Cd5Te4S (No. 82), temperature: 300 | Boltzmann equation in the hybrid HSE06 | directionally averaged HSE06 κL at room temperature: 4.8 W/m-K | lattice contribution to the thermal conductivity at room temperature, minimized over direction (Boltzmann equation, HSE06 hybrid functional): 4.45 W/m-K | ratio of largest to smallest principal lattice thermal conductivity at room temperature from the phonon Boltzmann equation at the HSE06 level: 1.14 | mean relative phonon linewidth at room temperature (BTE, HSE06): 1.94 % | relative coherence contribution to the lattice thermal conductivity at room temperature (BTE, HSE06): 2.00 %
Ba3Sr4O7 (No. 166), temperature: 300 | Boltzmann equation in the hybrid HSE06 | directionally averaged HSE06 κL at room temperature: 3.4 W/m-K | lattice contribution to the thermal conductivity at room temperature, minimized over direction (Boltzmann equation, HSE06 hybrid functional): 3.17 W/m-K | ratio of largest to smallest principal lattice thermal conductivity at room temperature from the phonon Boltzmann equation at the HSE06 level: 1.11 | mean relative phonon linewidth at room temperature (BTE, HSE06): 4.66 %
MgAl2O4 (No. 160), temperature: 300 | Boltzmann equation in the hybrid HSE06 | directionally averaged HSE06 κL at room temperature: 25.28 W/m-K | lattice contribution to the thermal conductivity at room temperature, minimized over direction (Boltzmann equation, HSE06 hybrid functional): 24.98 W/m-K | ratio of largest to smallest principal lattice thermal conductivity at room temperature from the phonon Boltzmann equation at the HSE06 level: 1.04 | mean relative phonon linewidth at room temperature (BTE, HSE06): 0.85 % | relative coherence contribution to the lattice thermal conductivity at room temperature (BTE, HSE06): 2.50 %; vs observed: MgAl2O4 (spinel, Fd-3m): thermal conductivity = 15.1 W/(m K) (ceramic)
zinc-blende GaSb (No. 216), temperature: 300 | Boltzmann equation in the hybrid HSE06 | directionally averaged HSE06 κL at room temperature: 39.5 W/m-K | lattice contribution to the thermal conductivity at room temperature, minimized over direction (Boltzmann equation, HSE06 hybrid functional): 39.48 W/m-K | ratio of largest to smallest principal lattice thermal conductivity at room temperature from the phonon Boltzmann equation at the HSE06 level: 1.00 | mean relative phonon linewidth at room temperature (BTE, HSE06): 0.46 % | relative coherence contribution to the lattice thermal conductivity at room temperature (BTE, HSE06): 0.39 %; vs observed: thermal conductivity = 40 W/(m K) (300 K)
Cu2ZnIn2S5 (No. 20), temperature: 300 | Boltzmann equation in the hybrid HSE06 | directionally averaged HSE06 κL at room temperature: 7.65 W/m-K | lattice contribution to the thermal conductivity at room temperature, minimized over direction (Boltzmann equation, HSE06 hybrid functional): 7.16 W/m-K | ratio of largest to smallest principal lattice thermal conductivity at room temperature from the phonon Boltzmann equation at the HSE06 level: 1.13 | mean relative phonon linewidth at room temperature (BTE, HSE06): 2.16 %
SrTiN2 (No. 129), temperature: 300 | Boltzmann equation in the hybrid HSE06 | directionally averaged HSE06 κL at room temperature: 10.6 W/m-K | lattice contribution to the thermal conductivity at room temperature, minimized over direction (Boltzmann equation, HSE06 hybrid functional): 9.16 W/m-K | ratio of largest to smallest principal lattice thermal conductivity at room temperature from the phonon Boltzmann equation at the HSE06 level: 1.24 | mean relative phonon linewidth at room temperature (BTE, HSE06): 1.47 % | relative coherence contribution to the lattice thermal conductivity at room temperature (BTE, HSE06): 1.80 %
chalcopyrite CdGeP2, temperature: 300 | Boltzmann equation in the hybrid HSE06 | directionally averaged HSE06 κL at room temperature: 15.58 W/m-K | lattice contribution to the thermal conductivity at room temperature, minimized over direction (Boltzmann equation, HSE06 hybrid functional): 15.56 W/m-K | ratio of largest to smallest principal lattice thermal conductivity at room temperature from the phonon Boltzmann equation at the HSE06 level: 1.00 | mean relative phonon linewidth at room temperature (BTE, HSE06): 0.65 % | relative coherence contribution to the lattice thermal conductivity at room temperature (BTE, HSE06): 0.81 %; vs observed: thermal conductivity = 11 W/(m K) (chalcopyrite, 300 K)
Li4MnGeO6 (No. 5), temperature: 300 | Boltzmann equation in the hybrid HSE06 (remark: without scattering by spins) | directionally averaged HSE06 κL at room temperature: 6.55 W/m-K | lattice contribution to the thermal conductivity at room temperature, minimized over direction (Boltzmann equation, HSE06 hybrid functional): 4.77 W/m-K | ratio of largest to smallest principal lattice thermal conductivity at room temperature from the phonon Boltzmann equation at the HSE06 level: 1.62
Si3P4 (No. 121), temperature: 300 | Boltzmann equation in the hybrid HSE06 | directionally averaged HSE06 κL at room temperature: 35.01 W/m-K | lattice contribution to the thermal conductivity at room temperature, minimized over direction (Boltzmann equation, HSE06 hybrid functional): 33.42 W/m-K | ratio of largest to smallest principal lattice thermal conductivity at room temperature from the phonon Boltzmann equation at the HSE06 level: 1.14 | mean relative phonon linewidth at room temperature (BTE, HSE06): 0.38 % | relative coherence contribution to the lattice thermal conductivity at room temperature (BTE, HSE06): 0.30 %
CuMnTeO6 (No. 7), temperature: 300 | Boltzmann equation in the hybrid HSE06 (remark: without scattering by spins) | directionally averaged HSE06 κL at room temperature: 12.96 W/m-K | lattice contribution to the thermal conductivity at room temperature, minimized over direction (Boltzmann equation, HSE06 hybrid functional): 10.70 W/m-K | ratio of largest to smallest principal lattice thermal conductivity at room temperature from the phonon Boltzmann equation at the HSE06 level: 1.50
CdInSbTe (No. 31), temperature: 300 | Boltzmann equation in the hybrid HSE06 | directionally averaged HSE06 κL at room temperature: 5.6 W/m-K | lattice contribution to the thermal conductivity at room temperature, minimized over direction (Boltzmann equation, HSE06 hybrid functional): 5.09 W/m-K | ratio of largest to smallest principal lattice thermal conductivity at room temperature from the phonon Boltzmann equation at the HSE06 level: 1.19 | mean relative phonon linewidth at room temperature (BTE, HSE06): 1.50 % | relative coherence contribution to the lattice thermal conductivity at room temperature (BTE, HSE06): 1.23 %
CdGa4As4Se (No. 160), temperature: 300 | Boltzmann equation in the hybrid HSE06 | directionally averaged HSE06 κL at room temperature: 12.5 W/m-K | lattice contribution to the thermal conductivity at room temperature, minimized over direction (Boltzmann equation, HSE06 hybrid functional): 6.78 W/m-K | ratio of largest to smallest principal lattice thermal conductivity at room temperature from the phonon Boltzmann equation at the HSE06 level: 2.28 | mean relative phonon linewidth at room temperature (BTE, HSE06): 0.77 % | relative coherence contribution to the lattice thermal conductivity at room temperature (BTE, HSE06): 0.93 %
Ba2HfSnO6 (Fm-3m), temperature: 300 | Boltzmann equation in the hybrid HSE06 | directionally averaged HSE06 κL at room temperature: 8.34 W/m-K | lattice contribution to the thermal conductivity at room temperature, minimized over direction (Boltzmann equation, HSE06 hybrid functional): 8.34 W/m-K | ratio of largest to smallest principal lattice thermal conductivity at room temperature from the phonon Boltzmann equation at the HSE06 level: 1.00 | mean phonon Γ/ω (HSE06, 300 K): 1.7 % | relative coherence contribution to the lattice thermal conductivity at room temperature (BTE, HSE06): 4.67 %
AgAlTe2 (P-4m2), temperature: 300 | Boltzmann equation in the hybrid HSE06 | directionally averaged HSE06 κL at room temperature: 3.1 W/m-K | lattice contribution to the thermal conductivity at room temperature, minimized over direction (Boltzmann equation, HSE06 hybrid functional): 2.39 W/m-K | ratio of largest to smallest principal lattice thermal conductivity at room temperature from the phonon Boltzmann equation at the HSE06 level: 1.43 | mean relative phonon linewidth at room temperature (BTE, HSE06): 2.41 % | relative coherence contribution to the lattice thermal conductivity at room temperature (BTE, HSE06): 2.51 %
Y2Ge2O7 (No. 96), temperature: 300 | Boltzmann equation in the hybrid HSE06 | directionally averaged HSE06 κL at room temperature: 4.66 W/m-K | lattice contribution to the thermal conductivity at room temperature, minimized over direction (Boltzmann equation, HSE06 hybrid functional): 4.49 W/m-K | ratio of largest to smallest principal lattice thermal conductivity at room temperature from the phonon Boltzmann equation at the HSE06 level: 1.12 | mean relative phonon linewidth at room temperature (BTE, HSE06): 1.90 % | relative coherence contribution to the lattice thermal conductivity at room temperature (BTE, HSE06): 13.49 %
zinc-blende InP (No. 216), temperature: 300 | Boltzmann equation in the hybrid HSE06 | directionally averaged HSE06 κL at room temperature: 81.64 W/m-K | lattice contribution to the thermal conductivity at room temperature, minimized over direction (Boltzmann equation, HSE06 hybrid functional): 81.64 W/m-K | ratio of largest to smallest principal lattice thermal conductivity at room temperature from the phonon Boltzmann equation at the HSE06 level: 1.00 | mean phonon Γ/ω (HSE06, 300 K): 0.3 % | relative coherence contribution to the lattice thermal conductivity at room temperature (BTE, HSE06): 0.52 %; vs observed: thermal conductivity = 0.68 W/(cm K) (300 K, n-type)